## 2H-MoSe2 (P63/mmc), Sb substituting for Mo, 1 in 8
r²SCAN+D3(BJ) results
computed energy gap between occupied and unoccupied states: 0.000 eV

## trigonal Na₂PdC₂ (sodium palladium carbide) (P3̄m1), (112̄0) facet, thickness t = 6.7 Å
r2SCAN results
EA: 3.27 eV

## (110) tetragonal intermetallic RuAl₂ surface (I4/mmm), thickness t = 13.4 Å
PBE results
specific surface energy: 1.72 J/m^2

## monoclinic W₃MoSi₈ (tungsten molybdenum silicide) (P2/m)
PBEsol results
ΔEf: -0.49 eV per atom

## rutile nickel(II) fluoride (P4₂/mnm)
BLYP results
remark: not the ground state
maximum spin magnetic moment on a single atom: 1.711 μ_B
experiment: ordered moment = 2 μB (rutile, for Ni)

## B1 zinc oxide
r2SCAN results
computed VBM–CBM gap: 1.52 eV
experiment: ZnO (wurtzite, P63mc): band gap = 3.35 eV (300 K, direct)

## Ge3Si7 (P1), neutral Si vacancy (site 2 of 7), 30-atom cell, Ge-rich
MACE-MPA-0 (machine-learned potential) results
formation energy: 2.51 eV

## SnPtS3Se (Ima2), neutral Sn interstitial, 24-atom cell
PBE results
computed energy gap between occupied and unoccupied states: 0.000 eV

## CdI2-type tin diselenide, nanosheet, layer count 4
vdW-DF-cx results
computed lowest direct bandgap: 0.823 eV
experiment: bulk SnSe2 (P-3m1): smallest direct gap = 1.62 eV (optical measurement)

## Co (Fm-3m), (111) surface, 4.0 Å film
PBEsol results
remark: doubtful
density of electronic states g(E) within roughly 0.2 eV on either side of the Fermi level: 2.836 states/eV per atom

## vacancy-ordered double perovskite Rb2PdCl6 (Fm-3m), K substituting for Rb, 1 in 8
r2SCAN results
lattice parameter along the a axis: 9.917 Å
average distance from the impurity site to the 12 nearest atoms: 3.483 Å
volume change per atom: -0.693 %

## (001) B20 manganese monosilicide surface, thickness t = 8.9 Å
r2SCAN results
remark: doubtful
electron work function: 4.43 eV

## (112̄0) wurtzite gallium arsenide surface (P6₃mc), thickness t = 4.1 Å
PBE results
average nearest-neighbor distance ⟨dNN⟩: 2.437 Å
separation of the film's two opposite outermost atomic planes: 2.492 Å
smallest interatomic separation: 2.437 Å

## WNb3S7Se (P3m1), neutral S vacancy (site 6 of 7), 36-atom cell
PBE+D3(BJ) results
remark: doubtful
density of electronic states g(E) within roughly 0.4 eV on either side of the Fermi level: 0.570 states/eV per atom

## akimotoite (magnesium metasilicate)
PBE results
cell volume per atom: 9.1 Å^3/atom
experiment: volume = 8.75 Å³/atom (diffraction)

## Sc₂VN₃ (scandium vanadium nitride), film, in (101̄0) orientation,, slab thickness ca. 8 Å, Miller indices {211} in the underlying cubic lattice, Lu substitution at the outermost Sc positions
PBE results
average nearest-neighbor distance ⟨dNN⟩: 2.065 Å
geometric thickness (center to center of the outermost atoms): 7.186 Å
first-neighbor distance from a substitutional site to the film's host atoms: 2.184 Å